Computed values

Task: estimate the DFT-r2SCAN result for rhombohedral Al₂CaAs₂ (R3̄m, No. 166).
Answer: r2SCAN Boltzmann-transport lattice thermal conductivity κ_l along the best-conducting direction at 300 K 14.77 W/m-K and increase in κ_L from natural abundance to isotopically pure at 300 K in r2SCAN 0.56 %

Task: estimate the DFT-r2SCAN result for orthorhombic InNi₂La₄B₆ (Cmmm, No. 65).
Answer: atomic volume 17.4 A^3/atom

Q: What does DFT-HSE06 give for monoclinic strontium aluminate (P2₁/c, No. 14)?
A: The calculated minimum vertical gap between the valence and conduction bands is 6.14 eV, the density ρ is 3.59 g/cm^3 and the energy above the lowest-energy combination of other phases is -12 meV/atom.
When SrAl2O4 (P21) is measured, the optical gap is 6.5 eV (onset of fundamental absorption in VUV spectra).

Task: estimate the DFT-r2SCAN result for monoclinic CuCa (P2₁/m, No. 11).
Answer: bulk modulus K 40 GPa